DFT results

Calculations on CsCl-type ruthenium monosilicide with PBEsol yield a mean atomic volume of 12.3 Å3/atom.
Calculations on barium lanthanum antimonide (BaLa₅Sb₆) (No. 12) with r2SCAN yield a mean atomic volume of 36.6 Å3/atom.
With r2SCAN+rVV10, we obtain for chalcopyrite zinc tin nitride a mean atomic volume of 13.4 Å3/atom.
With r2SCAN+rVV10, we obtain for Ta₂BSe₂ (No. 166) a mean atomic volume of 17.8 Å3/atom.
Calculations on Ca₄Cd₂As₂Te₃ (No. 164) with r2SCAN+rVV10 yield a mean atomic volume of 28.1 Å3/atom.
With r2SCAN, we obtain for titanium iridium germanide (TiIrGe) (No. 62) a mean atomic volume of 15.2 Å3/atom.
With r2SCAN+rVV10, we obtain for rhombohedral potassium niobate a mean atomic volume of 12.9 Å3/atom. Measurements on KNbO3 (P4mm) find a volume of 12.98 Å³/atom (diffraction).
With r2SCAN, we obtain for nickel osmium phosphide (Ni₁₁OsP₄) (No. 1) a mean atomic volume of 10.9 Å3/atom.
Calculations on cesium hafnium oxide (Cs₂HfO₃) (No. 62) with r2SCAN+rVV10 yield a mean atomic volume of 22.2 Å3/atom.
Calculations on lead tin telluride (PbSnTe₂) (No. 166) with r2SCAN+rVV10 yield a mean atomic volume of 33.0 Å3/atom.
With r2SCAN, we obtain for AuAl36B11N48 (P1) a mean atomic volume of 9.7 Å3/atom.
Calculations on the W-Ni-Pt compound WNi₉Pt₂ (No. 12) with r2SCAN yield a mean atomic volume of 11.7 Å3/atom.
Calculations on WSe (P63/m) with r2SCAN yield a mean atomic volume of 24.7 Å3/atom.
With r2SCAN+rVV10, we obtain for strontium beryllium tin oxide (SrBe₄SnO₇) (No. 216) a mean atomic volume of 9.1 Å3/atom.
With PBEsol, we obtain for the Sc-Hf-Zr compound Sc₆HfZr₂ (No. 38) a mean atomic volume of 23.0 Å3/atom.
With r2SCAN, we obtain for the Mg-Hf-Zn-Al compound MgHf₃Zn₂Al₁₈ (No. 25) a mean atomic volume of 16.5 Å3/atom.